AlB2-type ThAl$_2$
functional: DFT-LDA
formation energy: -0.4 eV per atom
measured: formation enthalpy = -140 kJ/mol, or -0.485 eV/atom (298 K, direct synthesis calorimetry)

ZrNi$_{15}$Sb$_4$ (space group P4/mmm)
functional: DFT (r2SCAN)
formation energy: -0.2 eV per atom